PBE+D3(BJ) run on LiH4BiO4 [P2/m] finished: average volume per atom = 10 Å^3/atom
PBE run on AlBiGa2N4 [Pm] finished: average volume per atom = 13 Å^3/atom
PBEsol run on FeNi [R-3m] finished: average volume per atom = 11 Å^3/atom [measured: FeNi (P4/mmm): volume = 11.49 Å³/atom (diffraction)]
PBE+D3(BJ) run on NbPtSe4 [P2/m] finished: average volume per atom = 21 Å^3/atom
MACE-MPA-0 (machine-learned potential) run on BaCaYBiO6 [F-43m] finished: average volume per atom = 16 Å^3/atom
PET-OMAD-S+D3(BJ) (machine-learned potential) run on HfMgO6Sc2 [R-3], at a pressure of 3 GPa finished: average volume per atom = 11 Å^3/atom
PBEsol run on HfO6Pb2Zr [I4mm], +1% biaxial strain parallel to (110) finished: average volume per atom = 14 Å^3/atom
PET-MAD-S 1.6 (machine-learned potential) run on MgZn4S5 [I-4m2] finished: average volume per atom = 20 Å^3/atom
PBE+D3(BJ) run on trigonal elemental selenium [P3221], at a pressure of 1.5 GPa finished: average volume per atom = 23 Å^3/atom [measured: Se (P3121) at ambient pressure: volume = 27.26 Å³/atom (diffraction)]
r²SCAN run on N5Sc4Y [Immm], -0.8% biaxial strain parallel to (001) finished: average volume per atom = 12 Å^3/atom
PBE+D3(BJ) run on AgCl4In [C2/m], +1.5% biaxial strain parallel to (100) finished: average volume per atom = 26 Å^3/atom
PBEsol run on TaMoCo4 [F-43m] finished: average volume per atom = 12 Å^3/atom
PBEsol run on SrHg2As2 [P-3m1] finished: average volume per atom = 25 Å^3/atom
PET-MAD-S 1.6+D3(BJ) (machine-learned potential) run on cinnabar (mercury(II) sulfide), -1.5% biaxial strain parallel to (10-10) finished: average volume per atom = 24 Å^3/atom [measured: unstrained HgS (P3221): volume = 23.55 Å³/atom (diffraction)]
PBE run on Co2Ga5La3Sn4 [Immm] finished: average volume per atom = 22 Å^3/atom
PBEsol run on pyrochlore cadmium pyroantimonate finished: average volume per atom = 13 Å^3/atom
PBEsol run on CCrNbSi [R3m], -1% biaxial strain parallel to (0001) finished: average volume per atom = 12 Å^3/atom
PBE run on La2Se6W [R-3], at a pressure of 1.5 GPa finished: average volume per atom = 25 Å^3/atom
PET-MAD-S 1.6 (machine-learned potential) run on C4Ta2TiV [C2/m], -1% uniaxial strain parallel to [010] finished: average volume per atom = 10 Å^3/atom
PET-MAD-S 1.6 (machine-learned potential) run on TiNiSi2 [P4/mmm] finished: average volume per atom = 12 Å^3/atom
PET-OMAD-S (machine-learned potential) run on Pb7Pt2Sn [Cm] finished: average volume per atom = 26 Å^3/atom
EAM (force field) run on CoCu2Pt [P2/m] finished: average volume per atom = 12 Å^3/atom
PBE run on CuPt-ordered GaAlAs2 [R3m], +3.6% uniaxial strain along [0001] finished: average volume per atom = 24 Å^3/atom
MACE-MPA-0 (machine-learned potential) run on PdSi [Pmmn] finished: average volume per atom = 14 Å^3/atom [measured: PdSi (Pnma): volume = 14.65 Å³/atom (diffraction)]